First-principles data

LiIrGa<sub>2</sub> (space group Fm-3m) / DFT (PBEsol) / volume: 14 Å³/atom; vs measured: volume = 13.53 Å³/atom (diffraction)
WMoS<sub>4</sub> (space group P-6m2), P = 0.5 GPa / rev-vdW-DF2 / computed band gap: 0.8 eV; vs measured: WMoS4 (alloy, P63/mmc) at ambient pressure: band gap = 1.4 eV (photoluminescence at ambient conditions)
SrFe<sub>2</sub>O<sub>3</sub> (space group Cmmm) / DFT (PBEsol) / volume: 13 Å³/atom
rock-salt cesium bromide / DFT (PBEsol) (remark: without LO-TO splitting) / top optical phonon: 72 cm-1; vs measured: CsBr (Pm-3m): highest zone-centre phonon = 76.39 cm⁻¹ (measured phonon dispersion)
Ca<sub>2</sub>Br<sub>3</sub>Cl (space group Pm), -1.2% [001] uniaxial strain / DFT (r2SCAN) / mean electron mass: 0.78 m_e
Ni6In2BiSb (space group Pmm2), +1% biaxial strain in the (100) plane / rSCAN / density of states within about 0.2 eV of the Fermi level: 0.563 states/eV per atom
NiCu<sub>4</sub> (space group R-3m), +2.4% shear deformation between [1-100] and [0001] / DFT (PBEsol) / mean distance to the nearest neighbour: 2.477 Å / shortest distance from Ni to its first shell of neighbours: 2.466 Å / longest distance from Ni to its first shell of neighbours: 2.501 Å
RhCo (space group P3m1), (0001) plane strained biaxially by +2.4% / DFT (PBEsol) / density of states within about 0.2 eV of the Fermi level: 1.354 states/eV per atom / mean Fermi velocity: 2.835 10⁵ m/s / spin polarisation near the Fermi level: -12.36 % / largest spin moment on one atom: 1.666 μB / energy relative to the unstrained cell: 21.50 meV/atom / mean in-plane stress, positive in tension: 11.27 GPa
HfW5N6 (space group P-6m2) / PET-OMat-S (machine-learned potential) / elastic constant C44: 160.7 GPa / Poisson's ratio (Hill average): 0.328 / longitudinal speed of sound in a polycrystal: 5.835 km/s / transverse speed of sound in a polycrystal: 2.951 km/s / elastic Debye temperature: 450.2 K
fluorite CdF2 (space group Fm-3m) / DFT (PBE) / computed band gap: 2.9 eV; vs measured: band gap = 8.0 eV (approximate)
ZnCdTe<sub>2</sub> (space group P-4m2) / DFT (PBE) / density: 5.487 g/cm³ / mean distance to the nearest neighbour: 2.736 Å / lattice constant a: 4.511 Å / lattice constant c: 6.440 Å / mean distance from the Zn site to its 4 nearest neighbours: 2.699 Å
antimony arsenide (space group C2) / DFT (PBEsol) / volume: 26 Å³/atom; vs measured: SbAs (R-3m): volume = 25.35 Å³/atom (diffraction)
YSc<sub>2</sub>N<sub>3</sub> (space group P-3m1) / hybrid DFT (HSE06) (remark: doubtful: the step to a band edge, which was taken from another method's bands, may not hold here) / computed band gap: 0.9 eV
Ag<sub>3</sub>Au<sub>3</sub>Sn<sub>2</sub> (space group Pm) / MACE-MPA-0 (machine-learned potential) (remark: without LO-TO splitting) / top optical phonon: 123 cm-1
rhombohedral lanthanum aluminate (space group R-3c) / DFT (PBEsol) / computed smallest direct gap: 3.934 eV; vs measured: band gap = 5.6 eV (single crystal, optical measurement)
MgZn<sub>3</sub>O<sub>4</sub> (space group Pc) / BLYP / energy relative to the Cc order: 0.051 meV/atom
NaCdP (space group P6<sub>3</sub>mc) / PET-OMAD-S (machine-learned potential) / volume: 25 Å³/atom
strontium metaniobate (space group P4/mmm) / MACE-MPA-0 (machine-learned potential) (remark: without LO-TO splitting) / top optical phonon: 854 cm-1
CoMnCTe (space group Pmn2<sub>1</sub>) / DFT (PBEsol) / energy of formation: 0.2 eV/atom
Al2AsSb (space group P3m1), -3% biaxial strain in the (0001) plane / DFT (PBEsol) / energy relative to the unstrained cell: 20.51 meV/atom / mean in-plane stress, positive in tension: -4.402 GPa
ε-ZrH2 (space group I4/mmm) / DFT (PBE) / volume: 9 Å³/atom; vs measured: volume = 9.25 Å³/atom (diffraction)
indium monosulfide (space group C2/m) / PBE+D3(BJ) (remark: without LO-TO splitting) / top optical phonon: 293 cm-1; vs measured: InS (Pnnm): highest zone-centre phonon = 317.6 cm⁻¹ (single crystal, 300 K, Raman scattering)
moschelite (mercurous iodide), +1.5% [100] uniaxial strain / BLYP+D3(BJ) (remark: doubtful: the gap is so narrow that the bands may be inverted) / mean electron mass: 0.13 m_e
W<sub>2</sub>CuAl<sub>5</sub> (space group P4/mmm), +0.8% [100] uniaxial strain / DFT (PBE) / density of states within about 0.2 eV of the Fermi level: 0.119 states/eV per atom / energy relative to the unstrained cell: 0.521 meV/atom / uniaxial stress, positive in tension: 1.437 GPa
GaAlAsSb (space group R3m) / DFT (PBE) / volume: 27 Å³/atom
hexagonal yttrium orthoaluminate (space group P6<sub>3</sub>/mmc) / PBE0@PBE / computed smallest direct gap: 6.477 eV
8H-ZnS (space group P63mc), -4.5% biaxial strain in the (0001) plane / MACE-MPA-0 (machine-learned potential) / energy relative to the unstrained cell: 42.19 meV/atom / mean in-plane stress, positive in tension: -7.941 GPa
zinc-blende gallium nitride, P = 1.5 GPa / GW (G0W0@PBE) / computed band gap: 2.4 eV; vs measured: GaN (zinc-blende, F-43m) at ambient pressure: band gap = 3.27 eV (approximate value)
magnesium chromate (space group Cmcm) / DFT (PBEsol) / longest distance from Mg to its first shell of neighbours: 2.099 Å
TaV<sub>2</sub>N<sub>3</sub> (space group P-6m2) / rSCAN / computed band gap: 0.0 eV
NbReS2Se2 (space group P-6m2), -2% uniaxial strain along [1-100] / r2SCAN+D3(BJ) / mean transverse strain: 0.714 %
Ga<sub>4</sub>PAsSb<sub>2</sub> (space group Cm) / DFT (PBE) / shortest distance from P to its first shell of neighbours: 2.404 Å / longest distance from P to its first shell of neighbours: 2.472 Å